Computed values

[r2SCAN meta-GGA] TlAg47S24 [Pm], (111) surface (remark: perhaps lowered by a distortion): specific surface energy = 0.38 J/m^2
[r2SCAN+rVV10] RuNiTe4 [P21/c]: calculated energy gap = 0.00 eV
[HSE06 hybrid DFT] ordered LaCuTe1.5Se0.5 [P21]: calculated minimum vertical gap between the valence and conduction bands = 1.12 eV, calculated SOC-corrected band gap = 0.89 eV
[r2SCAN meta-GGA] pyrite-type osmium(IV) oxide: crystallographic density Dx = 12.71 g/cc, signed distance to the hull of all other phases (positive above) = 76 meV atom⁻¹, cohesive energy (E_coh) = 5.57 eV atom⁻¹, D(EF) = 0.43 per eV per atom; vs experimental value: OsO2 (P42/mnm): cohesive energy 5.47 eV per atom (heats of formation); OsO2 (rutile, P42/mnm): density 11.4 g/cm³
[r2SCAN meta-GGA] Ac11Cr4ThN20 [P4]: crystallographic density Dx = 9.15 g/cc, signed distance to the hull of all other phases (positive above) = 32 meV atom⁻¹, cohesive energy (E_coh) = 5.61 eV atom⁻¹, D(EF) = 0.16 per eV per atom
[r2SCAN meta-GGA] Cd2HgK2Te4 (0 0 1) surface [Ibam]: specific surface energy = 0.16 J/m^2
[HSE06 hybrid DFT] K3N3S [Pnma]: calculated minimum vertical gap between the valence and conduction bands = 2.63 eV
[HSE06 hybrid DFT] gallium orthotantalate [C2/m]: calculated energy gap = 5.85 eV; vs experimental value: GaTaO4 (P2/c): band gap 4.61 eV (powder, diffuse reflectance)
[G0W0@r2SCAN, with the vacuum from r2SCAN] Y3AlO6 [R-3], (21-34) surface: depth of the G0W0 conduction band minimum below the vacuum level at the most stable surface = -0.21 eV, ionisation potential of the most stable crystal face from one-shot GW = 6.78 eV
[r2SCAN+rVV10] Mg4Y4ON2Se5BrF (1 0 -1) surface [P-1]: specific surface energy = 0.86 J/m^2
[HSE06 hybrid DFT] SnCuSi3As3 [Cm]: calculated energy gap = 0.00 eV
[r2SCAN meta-GGA] TiAg4Ge3Te8 [R-3m]: net magnetic moment μ = 0.00 μB per atom
[r2SCAN+rVV10] Cu2AgAsSe4 [I-42m]: net magnetic moment μ = 0.00 μB per atom
[r2SCAN meta-GGA] NbZr2Ge2 (2 2 1) surface [P4/mbm]: vacuum work function = 4.00 eV
[r2SCAN meta-GGA] AlZn2Nb (0 0 1) surface [P4/mmm]: specific surface energy = 2.03 J/m^2
[r2SCAN meta-GGA] In4Mn12B3 [Im-3m], H interstitial (remark: in a cell of 19 atoms): binding energy for single-H insertion = 0.21 eV, lattice volume expansion due to a single hydrogen interstitial = -2.3 Å3